Computed values

| crystal | symmetry | system | functional | remark | result | expt. |
|---|---|---|---|---|---|---|
| BiZnF6 | R-3, rhombohedral | -1.2% uniaxial strain along [0001] | PBEsol | - | mean transverse strain 0.488 % | - |
| ordered Sn0.25Si0.75O2 | P1, triclinic | - | rigid-ion Morse (force field) | doubtful: it relaxed to a cell whose proportions differ from the given one's by over 8% | bulk modulus 43 GPa | - |
| silver | I4/mmm, tetragonal | - | GFN1-xTB (tight binding) | doubtful: it relaxed to a cell whose proportions differ from the given one's by over 8% | volume 19.1 Å³/atom | Ag (Fm-3m): volume 17.05 Å³/atom (293 K, diffraction) |
| ordered Sn0.375Si0.625 | P-43m, cubic | - | PBEsol | - | formation energy 0.13 eV/atom | - |
| ScYN2 | P4/mmm, tetragonal | +1.8% shear strain between [001] and [110] | MACE-MPA-0 (machine-learned potential) | without LO-TO splitting | highest zone-center phonon frequency 518 cm-1 | - |
| ordered ZnGe0.5Si0.5N2 | Pc, monoclinic | - | PET-OMat-S (machine-learned potential) | - | formation energy -0.54 eV/atom | - |
| Rh5Ni | P-6m2 | - | PBEsol | doubtful | density 12.08 g/cm³ | - |
| Pb3Y5 | P6_3/mcm, hexagonal | +2% biaxial strain in the (10-10) plane | PBEsol | - | density of states within about 0.4 eV of the Fermi level 0.686 states/eV per atom; energy relative to the unstrained cell 8.355 meV/atom; mean in-plane stress, positive in tension 2.415 GPa | - |
| 3R-WS2 | R3m | - | optB88-vdW | - | bulk modulus 62 GPa | WS2 (P63/mmc): bulk modulus 61 GPa |
| Cd3PSb | Pmm2, orthorhombic | +0.5% biaxial strain in the (001) plane | PBEsol | - | volume 26.3 Å³/atom | - |
| 4H-tin disulfide | - | - | GW (G₀W₀@PBE) | - | calculated band gap 1.91 eV | band gap 2.22 eV (4-layer polytype, optical absorption) |
| L12 Ni3Pt | - | - | LDA | - | net magnetic moment 0.49 μB/atom | saturation moment per atom 0.415 μB (Cu3Au type, 0 K, ordered state) |